Calculated properties

[rev-vdW-DF2] Sn₂IrCa [Immm, orthorhombic]: formation energy = -0.52 eV/atom
[r²SCAN] W₁₀Ta₅Rb₄N₂₀ [Amm2, orthorhombic]: magnetic moment = 0.00 μB/atom
[r²SCAN] VSnO₂ [R3̄m, rhombohedral]: volume = 13.5 Å³/atom
[DD-r²SCANH with spin-orbit coupling] CO₂TeF₆ [P2/m, monoclinic]: excess of the least direct gap over the band gap by DD-r2SCANH = 0.13 eV
[r²SCAN] chalcopyrite AGS [I4̄2d, tetragonal]: computed band gap = 1.55 eV [lab value: band gap 2.73 eV]
[r²SCAN] Co₈TlLi₇C₃₂O₃₂ [R3m, rhombohedral], (101̄1) facet, without spin polarization (remark: may be polar): surface energy = 0.22 J/m2
[r²SCAN] Ga3VO7 [R3m]: volume = 11.9 Å³/atom
[r²SCAN] Zr3Zn2Si3 [Pmma], (001) surface: work function = 3.96 eV
[r²SCAN+rVV10] LiHg₃₀CmSe₈S₂₄ [Cm, monoclinic]: density = 7.58 g/cm³, energy above competing phases = 58 meV/atom, cohesive energy = 2.23 eV/atom
[r²SCAN+U] W₁₂In₁₁PdO₄₈ [Cm, monoclinic]: shear modulus = 83 GPa, Young's modulus = 219 GPa
[r²SCAN] GeAs [P-1]: formation energy = -0.03 eV/atom
[r²SCAN] Ba4Sr4Ca4H5F19 [C2], (114) surface: surface energy = 0.58 J/m2
[r²SCANh] Al₂BaC₂ [P3̄m1, trigonal]: magnetic moment = 0.00 μB/atom
[r²SCAN+rVV10] Rh₂KSb₂ [I4/mmm, tetragonal]: shear modulus = 26 GPa, Young's modulus = 64 GPa
[r²SCAN] InNi₄Sc [F4̄3m, cubic], C interstitial: binding energy of one added C atom = -1.97 eV, volume that one added C atom takes up = 15.1 Å³, change of the cell's net moment with one C atom added = 0.00 μB
[r²SCAN] NaV6S8 [P2]: largest atomic moment = 2.13 μB, magnetisation = 0.00 T, size of the spin polarisation at Fermi level = 0.00 %
[r²SCAN+U] AlMnO₃ [P1̄, triclinic]: bulk modulus = 211 GPa
[r²SCAN+rVV10] Bi₆Al₃Hf₁₅Cs₂ [P3̄m1, trigonal]: mean surface energy of the equilibrium shape = 0.40 J/m², share of the equilibrium shape on its main form of face = 79 %, flatness of the equilibrium shape = 7.4, elongation of the equilibrium shape = 1, sphericity of the equilibrium shape = 0.51, formation energy of a 5 nm particle = -0.153 eV per atom
[r²SCAN] GaInN₂ [Pmc2₁, orthorhombic], H interstitial: volume that one added H atom takes up = 12.3 Å³, change of the cell's net moment with one H atom added = 0.00 μB
[r²SCAN] Sc₂OSe₂ [C2/m, monoclinic]: magnetic moment = 0.00 μB/atom
[r²SCAN+U] MnMgO₂ [R3̄m, rhombohedral]: shear modulus = 94 GPa, Young's modulus = 236 GPa
[r²SCAN+rVV10] Hg₂Ti₃B₄ [P3̄m1, trigonal]: formation energy = -0.78 eV/atom
[r²SCAN] CaCo7Si3 [I4/mmm]: volume = 12.7 Å³/atom
[r²SCAN+rVV10] Be₄CdTe₅ [I4̄, tetragonal], (100) facet: surface energy = 0.67 J/m2
[HSE06] TcTi₇O₁₆ [P2₁/m, monoclinic]: computed band gap = 2.31 eV
[r²SCAN] Zr₁₂BaC₉O₆ [C2/m, monoclinic]: volume = 14.6 Å³/atom
[HSE06] V₂CeCaO₈ [I4̄m2, tetragonal]: magnetic moment = 0.00 μB/atom
[derived from HSE06, and from the study of self-trapping (r²SCAN, with the carrier's self-interaction removed), with any spin-orbit correction] Rb9Mg3H14F [I4/mcm]: computed band gap, with any spin-orbit shift, less the depth of the self-trapped hole's level = 0.85 eV
[r²SCAN+rVV10] LiCd2AlTe4 [I-42m]: shear modulus = 14 GPa, Young's modulus = 37 GPa
[r²SCAN] ScMoSi62 [R3m]: density = 2.44 g/cm³, energy above competing phases = 88 meV/atom, cohesive energy = 4.63 eV/atom
[r²SCAN] AlMg₃K₄Te₄SCl₃ [P1, triclinic]: volume = 32.3 Å³/atom
[r²SCAN+rVV10] Ba₅Ru₂O₁₁ [C2/c, monoclinic]: largest atomic moment = 1.41 μB, magnetisation = 0.00 T, lead of parallel spins over the best other order = -38 meV per magnetic atom